Q: What does DFT-LDA give for the (101) surface of L10 NiFe (film thickness 6.2 Å)?
A: The electron work function is 4.89 eV.

Q: What does DFT (PBEsol) give for the (110) surface of CoPt3Ni2 (space group P4/mmm) (film thickness 7.5 Å)?
A: The surface energy σ is 2.45 J/m^2.

Q: What does PET-OMat-S+D3(BJ) (machine-learned potential) give for substitutional bromine on the sulfur site (3-fold site) in antimony sulfide (space group C2/m) (1 of 18 replaced)?
A: The substitutional energy is -0.12 eV.

Q: What does r2SCAN meta-GGA give for rock-salt InN (space group Fm-3m)?
A: The vL (polycrystal) is 6.256 km s⁻¹, the vt (polycrystal) is 3.590 km s⁻¹ and the Debye temperature ΘD from the average sound velocity is 509.4 K.
Experiment gives InN (P63mc) a Debye temperature of 660 K (calorimetric, fit over narrow temperature range, heat capacity Debye fit).

Q: What does r2SCAN meta-GGA give for substitutional niobium on the tellurium site in Rb2TeSe4 (space group C2/m) (16.7% Nb doping)?
A: The net spin magnetization integrated over the cell is 1.001 μ_B and the maximum local spin moment is 0.753 μ_B.

Task: estimate the SCAN result for CdPd15Si8 (space group Cm).
Answer: DOS within ~0.4 eV of EF 0.226 states/eV per atom

Task: estimate the DFT-LDA result for ordered In0.5Ga0.5As0.5Sb0.5 (space group R3m) (at a (0001) biaxial strain of +1.5%, indices referred to the ordered structure's axes).
Answer: DOS within ~0.4 eV of EF 0.122 states/eV per atom

Q: What does DFT (PBE) give for Ga2NAs (space group P3m1)?
A: The DOS within ~0.4 eV of EF is 0.110 states/eV per atom.

Q: What does DFT (PBE) give for SnSi4C3Ge2 (space group R3m)?
A: The heat of formation is 0.41 eV atom⁻¹.

Q: What does DFT (PBE) give for the (110) surface of hafnon (hafnium silicate) (film thickness 7.0 Å)?
A: The calculated minimum direct energy gap is 4.222 eV.

Task: estimate the DFT (PBEsol) result for SnGeSi4O12 (space group C2).
Answer: me* 0.61 m₀

Q: What does PET-OMat-S (machine-learned potential) give for CsMoFeP2 (space group I-4m2)?
A: The modulus of rigidity (Hill average) is 14.30 GPa, the E_VRH is 37.93 GPa, the elastic stiffness coefficient c11 is 46.43 GPa, the elastic stiffness coefficient c12 is 40.54 GPa, the elastic stiffness coefficient c13 is 24.84 GPa and the elastic stiffness coefficient c33 is 53.90 GPa.

Q: What does DFT (PBEsol) give for a film, in (0001) orientation, of indium (thickness ≈ 8 Å, Ge substituted for the outermost In)?
A: The average nearest-neighbour interatomic distance is 3.015 Å, the geometric thickness (center to center of the outermost atoms) is 4.672 Å and the substituent–host NN distance in the slab is 3.015 Å.

Q: What does DFT (PBE) give for the (100) surface of Cs2CuNbSe4 (space group Fddd) (film thickness 4.3 Å)?
A: The calculated bandgap is 0.00 eV.

Q: What does PBE+rVV10L give for substitutional chlorine on the tellurium site in PbCdTe2 (space group R-3m) (1 of 14 replaced) (remark: doubtful: it includes the strain energy of another functional's geometry)?
A: The substitutional energy is -1.12 eV.

Q: What does SevenNet-0 (machine-learned potential) give for ordered NiGe0.5Si0.5 (space group P21/m)?
A: The atomic volume is 12.9 Å3/atom.

Task: estimate the DFT (PBEsol) result for the (100) surface of ThCo2As2 (space group P4/nmm) (film thickness 4.1 Å).
Answer: surface energy σ 1.26 J/m^2

Q: What does RPBE give for the (100) surface of VIrO4 (space group Cmmm) (film thickness 6.3 Å)?
A: The DOS within ~0.2 eV of EF is 0.819 states/eV per atom.

Q: What does DFT-LDA give for ZnSiSe3 (space group R3c) (remark: doubtful: it includes the strain energy of another functional's geometry)?
A: The heat of formation is -0.29 eV atom⁻¹.

Task: estimate the DFT-LDA result for a 2D sheet of ordered W0.5Mo0.5Te2 (space group Pmn21) (N = 2 layers).
Answer: electron work function 4.65 eV

Q: What does DFT (PBEsol) give for the neutral oxygen self-interstitial in LuScSi2O7 (space group C2) (calculated in a cell of 33 atoms)?
A: The calculated largest energy gap near the Fermi level is 4.372 eV and the calculated gap between the highest occupied and lowest unoccupied levels is 4.372 eV.

Q: What does PBE+D3(BJ) give for ordered In0.5Al0.5S0.5Se0.5 (space group Pm)?
A: The atomic volume is 25.2 Å3/atom.

Q: What does rev-vdW-DF2 give for a sheet of 1T-TiSe2 (space group P-3m1) (1 layer)?
A: The DOS within ~0.2 eV of EF is 0.281 states/eV per atom.

Q: What does DFT (PBE) give for the (100) surface of LaPd2Al2 (space group P4/nmm) (film thickness 4.4 Å)?
A: The electron work function is 3.70 eV.

Q: What does PBE+D3(BJ) give for HfSSe (space group P3m1)?
A: The cell parameter a is 3.660 Å and the c is 5.912 Å.

Q: What does DFT (PBEsol) give for the (110) surface of Ta2O5 (space group Cmmm) (11.1 Å film)?
A: The calculated bandgap is 2.40 eV.
When bulk Ta2O5 (phase not stated) is measured, the band gap is 4.2 eV (300 K).

Task: estimate the DFT (PBEsol) result for the (0001) surface of covellite copper monosulfide (space group P63/mmc) (film thickness 21.6 Å).
Answer: electron work function 3.77 eV

Task: estimate the DFT (PBE) result for the (10-10) surface of NiAs-type titanium monosulfide (film thickness 13.8 Å).
Answer: calculated bandgap 0.00 eV

Task: estimate the DFT-LDA result for orthorhombic GeS (space group Pnma).
Answer: atomic volume 19.0 Å3/atom
Experimentally, GeS (Pnma) has a volume of 20.48 Å³/atom (diffraction).

Q: What does rev-vdW-DF2 give for a 2D sheet of Ti2SnS3Se3?
A: The DOS within ~0.4 eV of EF is 0.311 states/eV per atom.

Task: estimate the revPBE+D3(BJ) result for a 2D sheet of 3R-gallium selenide (1-layer).
Answer: ionization potential (IP) 5.74 eV
In the lab, GaSe (phase not stated) shows an ionisation energy of 5.4 eV.

Task: estimate the HSE03 result for the (001) surface of ordered RuGe0.5Si0.5 (space group P21) (film thickness 4.8 Å).
Answer: calculated bandgap 0.00 eV
Measurements on bulk RuGe0.5Si0.5 (alloy, P213) find a band gap of 0.2 eV (electrical transport).